Simulation summary

Crystal & Symmetry & System & Functional & Remark & Result & measured \\
\hline
potassium silver selenide KAgSe & P4/nmm, no. 129 & - & r2SCAN+rVV10 & - & volume 25 Å³/atom & volume 25.84 Å³/atom (diffraction) \\
silver cadmium aluminum sulfide AgCd2AlS4 & I-42m, no. 121 & missing Cd atom (VCd) & r2SCAN with HSE06 band edges & - & transition level above valence band (-1/-2) 1.22 eV; transition level below conduction band (-1/-2) 1.25 eV & - \\
boron thiophosphate & I222, no. 23 & Be substitutional on B (BeB), at the defect's most favorable μ limit & r2SCAN+rVV10 with HSE06 band edges & further charges may be stable & formation energy with Fermi level in mid gap 0.31 eV & - \\
holmium oxyfluoride & R-3m, no. 166 & (01-12) slab, terminated by OF over Ho, from the bulk band edges & HSE06 & 4f levels left out & electron affinity 0.9 eV & - \\
barium gadolinium palladium oxide BaGd2PdO5 & P4/mbm, no. 127 & (101) slab, terminated by Gd over 2 O, from the bulk band edges & r2SCAN & - & ionization energy 4.2 eV & - \\
A15 Mo3Al & - & (111) slab, terminated by a half-occupied layer of Al over 3 Mo & r2SCAN & - & surface energy 3.3 J/m2 & - \\
Pm-Th-Pd compound PmTh2Pd & Cmcm, no. 63 & (Pm_Th + Th_Pm) defect complex, charge: 0 & r2SCAN & - & energy to exchange two nearby atoms 0.02 eV & - \\
KNiPO4·H2O & Pmn21 & (110) surface, ending in H over O and O, from the bulk band edges & r2SCAN+U & - & electron affinity 1.4 eV & - \\
KSc2F7 & Cmmm & F vacancy, site 8q at 0.19 0.14 0.5 & r2SCAN with HSE06 band edges & further charges may be stable & emission width at 300 K (hole capture at charge 0) 0.86 eV & - \\
bismuth selenide Bi8Se9 & R-3m, no. 166 & (0001) slab, terminated by Bi over Bi and, on the other side, terminated by Se over Bi, Se, Bi, Se, Se, Bi, Se, Bi, Se and Se & r2SCAN+rVV10 & - & mean surface energy 0.20 J/m²; cleavage energy 25.0 meV/Å²; mean tensile surface stress averaged over directions 0.7 N/m & - \\
BaCrO4 & Pnma & (100) surface, ending in BaO over O, from the bulk band edges & r2SCAN & - & electron affinity 2.9 eV & - \\
rhombohedral yttrium oxyfluoride & - & interstitial F (F_i) diffusion, ion charge: -1, path: the easiest that leads in all three directions & r2SCAN on a learned potential's paths & - & migration barrier in all three directions 1.40 eV & - \\
rutile tin dioxide & - & Nb-Ga pair (NbSn–GaSn) & r2SCAN & - & binding energy (positive if they attract) (Ga_Sn(-1) + Nb_Sn(+1) → Ga_Sn–Nb_Sn(0)) 0.55 eV & - \\
Hf3TiO8 & I-42m & N on O's site, site 8i at 0.22 0.22 0.41 & r2SCAN with HSE06 band edges & further charges may be stable & transition level above valence band (+3/+1) 1.73 eV; transition level below conduction band (+3/+1) 3.42 eV; transition level above valence band (+1/-1) 2.09 eV; transition level below conduction band (+1/-1) 3.07 eV & - \\
ordered GaSe0.5S0.5 & P-3m1, no. 164 & (0001) slab, terminated by Se over Ga & r2SCAN+rVV10 & - & outer atoms move out from slab middle (Se) 0.00 Å & - \\
Ba2V3O9 & P21 & (10-1) surface, ending in O (out of BaO) over Ba (out of BaO) and O & r2SCAN & - & outer atoms move out from slab middle (O) -0.05 Å & - \\
indium antimonide & - & Sn substitutional on In (SnIn) & HSE06 & further charges may be stable & transition level above valence band (+1/0) 0.36 eV; transition level below conduction band (+1/0) 0.00 eV & - \\
strontium tin oxide Sr3Sn2O7 & Cmcm, no. 63 & interstitial Sr (Sr_i) diffusion, ion charge: 2, path: the easiest & r2SCAN on a learned potential's paths & - & migration barrier 1.12 eV & - \\
nickel iodide & R-3m, no. 166 & - & r2SCAN+U+rVV10 & - & layer electron affinity 4.41 eV; layer net moment 2 μB per formula unit; layer thickness between outermost nuclei 3.11 Å; layer strain when freed 0.0 %; layer spacing in the crystal 6.64 Å; shortest contact between layers 4.21 Å & - \\
barium yttrium silver selenide BaYAgSe3 & P2_1/m, no. 11 & (001) slab, terminated by Se over YSe, from the bulk band edges & r2SCAN+rVV10 & - & ionization energy 5.2 eV & - \\
Y5Rh2O12 & C2/m & (11-2) surface, ending in O over RhO4 & r2SCAN & - & surface energy 1.0 J/m2 & - \\
NdBi2O4I & P4/mmm, no. 123 & Bi on the Nd site (BiNd) & r2SCAN with HSE06 band edges & further charges may be stable & emission width at 300 K (electron capture at charge +1) 0.49 eV & - \\
yttrium copper selenide YCuSe2 & C2/m, no. 12 & (100) slab, terminated by Cu over Se & r2SCAN & - & surface energy 0.3 J/m2 & - \\
terbium copper tin sulfide Tb3CuSnS7 & P6_3, no. 173 & Zr substitutional on Tb (ZrTb), at the defect's most favorable μ limit & r2SCAN with HSE06 band edges & - & formation energy with Fermi level in mid gap 0.97 eV & - \\
CsFe3(SeO3)2F6 & P-3m1, no. 164 & (10-12) slab, terminated by F over O, from the bulk band edges & HSE06 & - & electron affinity 4.9 eV & - \\
ordered Ga0.5Al0.5N & I-42d, no. 122 & Mn substitutional on Ga (MnGa) & r2SCAN with HSE06 band edges & - & transition level above valence band (+2/+1) 1.05 eV; transition level below conduction band (+2/+1) 3.18 eV; transition level below conduction band (+1/0) 2.66 eV; transition level below conduction band (0/-1) 1.86 eV & - \\
lanthanum gallium tantalum oxide La3Ga5TaO14 & P321, no. 150 & (11-21) slab, terminated by a half-occupied layer of O over O & r2SCAN & - & mean surface energy 0.70 J/m²; mean tensile surface stress averaged over directions 1.7 N/m & - \\
(Hf0.25Ta0.75)2Si & I4/mcm, no. 140 & chemically disordered alloy & r2SCAN & - & mixing energy 10.2 meV/atom; interaction parameter 0.082 eV per shared site; density 13.01 g/cm³; volume above Vegard's law -0.4 % & - \\
2H-MoS2 & P63/mmc & Fe on Mo's site & r2SCAN+rVV10 with HSE06 band edges & - & transition level above valence band (+1/0) 0.18 eV; transition level below conduction band (+1/0) 1.30 eV; transition level above valence band (0/-1) 0.74 eV; transition level below conduction band (0/-1) 0.73 eV; transition level above valence band (-1/-2) 1.23 eV; transition level below conduction band (-1/-2) 0.25 eV & - \\
Al2Si2O7 & C2/c, no. 15 & F substitutional on O (FO), frac. coords [0.21, 0.42, 0.11], Wyckoff symbol 8f & HSE06 & - & transition level above valence band (+1/-1) 5.29 eV; transition level below conduction band (+1/-1) 1.90 eV & - \\
Sr6BiAl(BO3)6 & R-3 & neutral Sr vacancy, Sr-rich & r2SCAN & - & defect formation energy 8.9 eV & - \\
silicon triboride & Imma, no. 74 & (110) slab, terminated by a half-occupied layer of B over Si and 2 B, from the bulk band edges & r2SCAN & - & electron affinity 3.6 eV & - \\